DFT results

Zr3SeS2H3Cl3 in Cm; r²SCAN+D3(BJ); mean atomic volume: 17 Å^3/atom
Mo3TiV2C6 in P3m1; PBEsol; electronic DOS in a window of about ±0.4 eV centered on the Fermi energy: 0.524 states/eV per atom; Voigt–Reuss–Hill shear modulus: 179.7 GPa; VRH Young's modulus: 456.7 GPa; C11: 569.7 GPa; C12: 179.2 GPa; C13: 239.1 GPa
AgNbO3 in R-3c; vdW-DF3-opt1; calculated lowest direct bandgap: 1.270 eV [observed: AgNbO3 (Pbcm): band gap 2.8 eV (polycrystal, UV-vis absorption)]
Rb2Zn2AsSb in P-6m2; PBE0; calculated electronic band gap: 1.0 eV
MgGa2SiN4 in I-42m; PBEsol (remark: without LO-TO splitting); highest optical phonon frequency at Γ: 794 1/cm
zinc-blende AlN, -1% [111] uniaxial strain; PBEsol; E_strained − E_unstrained: 1.389 meV/atom; σ (uniaxial, tension positive): -4.166 GPa
Zr2Co2Au in Immm; PBEsol; net magnetic moment μ: 0.1 μB per atom
AgAlGeSe4 in I-4; PBEsol; directionally averaged hole effective mass (harmonic mean): 0.295 m_e; Voigt–Reuss–Hill shear modulus: 19.42 GPa; VRH Young's modulus: 49.47 GPa; C11: 51.97 GPa; C12: 23.81 GPa
La2AgIn3 in P3m1, at 1.5 gigapascals; SCAN; mean atomic volume: 27 Å^3/atom
Mo4S7Se in Cm; rVV10; calculated lowest direct bandgap: 1.334 eV
Fr2LuAgBr6 in Fm-3m, -0.75% [110] uniaxial strain; PBEsol; static dielectric constant: 10
In2Al4Se3S3 in Cm; r²SCAN+D3(BJ); CBM effective mass: 0.57 m_e
CaPtPb2O6 in Cmmm, +4.5% uniaxial strain along [100]; r2SCAN (remark: without LO-TO splitting); highest optical phonon frequency at Γ: 606 1/cm
Cs2P2SO5 in Imm2, -2% (001) biaxial strain; HISS; calculated electronic band gap: 6.3 eV
Mo2Ru in Cmme; SevenNet-l3i5 (machine-learned potential); formation energy: 0.1 eV atom⁻¹
VPd in Pmma, +0.75% uniaxial strain along [100]; PBEsol; unit-cell edge length a: 4.355 Å; b lattice parameter: 2.648 Å; unit cell dimension c: 4.747 Å; density ρ: 9.548 g/cm³; nearest-neighbor distance averaged over all atoms: 2.648 Å; minimum first-shell coordination distance d_min of Pd: 2.648 Å